Computed values

PBEsol run on YPtAs (P6_3/mmc), neutral antisite As on the Pt sublattice (As_Pt), 36-atom cell, from the pure elements finished: defect formation energy = 2.12 eV
HSE06 run on Ga4VO8 (C2/m), Co-for-Ga substitution (Co_Ga) (4-fold site), 1 in 8 (remark: doubtful: it includes the strain energy of another functional's geometry) finished: substitutional energy = 2.11 eV
LDA run on Ti6Al2O (P-3m1) (remark: doubtful: it includes the strain energy of another functional's geometry) finished: heat of formation = -0.96 eV/atom
r²SCAN run on CsSr2O6I (R3) finished: bulk modulus B = 64 GPa
HSE06 run on chalcopyrite CuBS2 finished: theoretical maximum gap around the Fermi energy = 2.785 eV, theoretical HOMO-LUMO energy gap ΔEHL = 2.785 eV; vs measured: band gap = 3.61 eV (powder, UV-Vis diffuse reflectance)
HISS+SOC run on Cu2InSn (Pmmn), (100) facet, 4.1 Å film (remark: doubtful) finished: electronic DOS in a window of about ±0.2 eV centered on the Fermi energy = 0.516 states/eV per atom
r²SCAN run on delta-Pd2Al3 (P-3m1), (10-10) facet, 18.2 Å film finished: theoretical band-gap energy = 0.00 eV
r²SCAN+D3(BJ)-ATM+SOC run on SnPtS2Se2 (Cm), sheet, 1 layer (remark: doubtful: it includes the strain energy of another functional's geometry) finished: heat of formation = -0.43 eV/atom